Compound & Space group & lab value & Theory & Result \\
\hline
orthorhombic neptunium & - & shear modulus 82 GPa (polycrystal, 298 K, From ultrasonic shear speed), Young's modulus 200 GPa (polycrystal, 298 K, From ultrasonic longitudinal and shear speeds), Poisson's ratio 0.22 (polycrystal, 298 K, From ultrasonic longitudinal and shear speeds), longitudinal speed of sound 3.34 km/s (polycrystal, 298 K, Ultrasonic pulse overlap), transverse speed of sound 2 km/s (polycrystal, 298 K, Ultrasonic pulse overlap) & DFT-PBEsol & density of states within about 0.2 eV of the Fermi level 2.078 states/eV per atom; shear modulus (Hill average) 126.4 GPa; Young's modulus (Hill average) 313.1 GPa; Poisson's ratio (Hill average) 0.238; longitudinal speed of sound in a polycrystal 4.059 km/s; transverse speed of sound in a polycrystal 2.380 km/s \\
Hf6Co4Cu5Au & Amm2 & - & DFT-r2SCAN & volume 15 Å³ per atom \\